Simulation summary

Calculations on o-TbMnO₃ with HSE06 yield a static dielectric constant ε0 of 17.5. In the lab, it shows a static permittivity of 17.66 (single crystal, along b, 300 K, infrared reflectivity).